compound	space group	system	lab value	theory	remark	result
Lu2Ni2In	P4/mbm	-	-	PBE	-	DOS near E_F (about ±0.2 eV) 0.629 states/eV per atom
MgZnHgTe3	C2221	-	-	PET-MAD-S 1.6 (machine-learned potential)	-	average volume per atom 32 Å3/atom
cesium lead fluoride	Pm-3m	with the lattice vectors of CsCaF3	-	PET-OMat-S (machine-learned potential)	without LO-TO splitting	ω_max(Γ) 340 cm⁻¹
half-Heusler LuNiSb	-	-	-	r2SCAN	-	lowest optical-branch frequency at the BZ center (negative for an imaginary mode) 161.7 cm⁻¹
cubic barium bismuthate	Fm-3m	-	a = 8.776 Å (diffraction); BaBiO3 (orthorhombic): density = 7.88 g/cm³	r2SCAN	-	calculated density 7.814 g/cc; average nearest-neighbour interatomic distance 2.330 Å; a-axis length 8.752 Å; closest interatomic contact involving bismuth 2.122 Å
GeGa2Te4	R-3m	-	-	rev-vdW-DF2	-	DOS near E_F (about ±0.2 eV) 0.417 states/eV per atom
Pb2GeGa5	P3m1	-	-	BLYP	doubtful: it includes the strain energy of another functional's geometry	E_f 0.1 eV atom⁻¹
ZnGeTi2O6	R3	-3% biaxial (0001) strain at constant perpendicular cell length	-	r2SCAN	doubtful	electron effective mass 1.92 mₑ
wurtzite AlN	P63mc	-1% uniaxial strain along [0001]	unstrained AlN (P63mc): electronic permittivity = 4.6; unstrained AlN (wurtzite, P63mc): refractive index = 2.2 (300 K)	PBEsol	-	lowest optical-branch frequency at the BZ center (negative for an imaginary mode) 237.2 cm⁻¹; average ε_∞ 4.569; isotropically averaged refractive index n(λ → ∞) 2.138; optical birefringence (extraordinary minus ordinary) 0.051
AuZn2Sn2	Ccc2	-	-	PBE	-	a-axis length 6.085 Å; lattice parameter b 11.90 Å; c-axis length 6.097 Å; calculated density 8.506 g/cc; average nearest-neighbour interatomic distance 2.742 Å; minimum first-shell distance around Au 2.706 Å
SnMoO4	Cmmm	(001)-plane biaxial strain: +0.5%	-	MACE-MPA-0 (machine-learned potential)	-	strain energy per atom 0.435 meV/atom; ⟨σ_∥⟩ (tension positive) 1.109 GPa
Mo2Se3Te	Pmm2	(010)-plane biaxial strain: -1.5%	-	PBE+D3(BJ)	-	hole eff. mass (directional harmonic avg.) 0.670 mₑ; strain energy per atom 6.263 meV/atom; ⟨σ_∥⟩ (tension positive) -3.160 GPa
VNbCN	R3m	(0001)-plane biaxial strain: -1.6%	-	r2SCAN	-	a-axis length 3.003 Å; c-axis length 15.05 Å; calculated density 7.198 g/cc; average nearest-neighbour interatomic distance 2.096 Å; minimum first-shell distance around V 2.013 Å; first-shell V bond distance (max.) 2.193 Å
NbSbBr	P3m1	(0001)-plane biaxial strain: +0.5%	-	PBE+D3(BJ)	-	DOS near E_F (about ±0.2 eV) 0.712 states/eV per atom; average Fermi velocity 3.435 10⁵ m/s; strain energy per atom 0.658 meV/atom; ⟨σ_∥⟩ (tension positive) 0.813 GPa
ZrWTe8	P422	-	-	WC	-	DOS near E_F (about ±0.2 eV) 0.305 states/eV per atom
Mg3ZnO4	Pm-3m	-	-	LDA	-	shear modulus (VRH average) 119.5 GPa; modulus of elasticity (Hill average) 294.1 GPa; second-order elastic constant C11 314.1 GPa; second-order elastic constant C12 115.1 GPa; second-order elastic constant C44 135.2 GPa
SnSi5	P3m1	-	-	GFN1-xTB (tight binding)	-	shear modulus (VRH average) 34.61 GPa; modulus of elasticity (Hill average) 90.19 GPa; second-order elastic constant C11 123.7 GPa; second-order elastic constant C12 52.43 GPa; second-order elastic constant C13 46.06 GPa; second-order elastic constant C33 151.2 GPa
RuSi	P63/mmc	started as wurtzite	-	PBEsol	-	average volume per atom 17 Å3/atom
SnSiO4	P2	+2.4% biaxial (100) strain at constant perpendicular cell length	-	vdW-DF-cx	-	hole eff. mass (directional harmonic avg.) 3.734 mₑ
lead zirconate	Amm2	+1.5% strain along [010], no Poisson relaxation	-	PBEsol	-	average nearest-neighbour interatomic distance 2.101 Å; minimum first-shell distance around Pb 2.347 Å; first-shell Pb bond distance (max.) 2.649 Å
Ge3Si5	Cmm2	-	-	AM05	-	average volume per atom 21 Å3/atom
Zr5CuSn3	P63/mcm	+1.5% uniaxial strain along [0001]	-	PET-OMat-S (machine-learned potential)	-	average volume per atom 21 Å3/atom
SnPbSSe	-	2D sheet	-	r2SCAN	doubtful	ionization potential 3.6 eV
InGa2As3	Imm2	at 1.5 GPa	-	PBEsol	-	first-shell Ga bond distance (max.) 2.451 Å; dilatation ΔV/V -2.224 %
WMoRh3Al7	P312	-	-	r2SCAN	doubtful	DOS near E_F (about ±0.4 eV) 0.592 states/eV per atom
WZ indium phosphide	-	+1.5% strain applied along the [0001] axis	InP (F-43m): highest zone-centre phonon = 304 cm⁻¹ (at room temperature, by Raman scattering, on a single crystal)	revPBE	without LO-TO splitting	ω_max(Γ) 302 cm⁻¹
CdHF	F-43m	-	-	PET-MAD-S 1.6 (machine-learned potential)	-	average volume per atom 12 Å3/atom
ferroelectric orthorhombic hafnium oxide	-	-	HfO2 (monoclinic, P21/c): smallest direct gap = 5.61 eV (powder, 300 K, diffuse reflectance)	PW91	-	calculated smallest valence-to-conduction band gap at the same k-point 4.621 eV
HfTa2CN2	P3m1	-	-	r2SCAN	-	calculated density 14.41 g/cc; average nearest-neighbour interatomic distance 2.213 Å; a-axis length 3.161 Å; c-axis length 7.730 Å; mean bond length between the Ta site and its 6 nearest neighbours 2.219 Å
MoTaSe4	P-6m2	-	-	LDA	-	DOS near E_F (about ±0.2 eV) 0.437 states/eV per atom
α-Ti3C2Si	-	(11-20)-plane biaxial strain: +0.75%	unstrained Ti3C2Si (P63/mmc): volume = 12.06 Å³/atom (diffraction)	PET-MAD-S 1.6 (machine-learned potential)	-	average volume per atom 12 Å3/atom
CaIn2Si2	P4mm	(001)-plane biaxial strain: +1%	-	PBE	doubtful	DOS near E_F (about ±0.2 eV) 0.158 states/eV per atom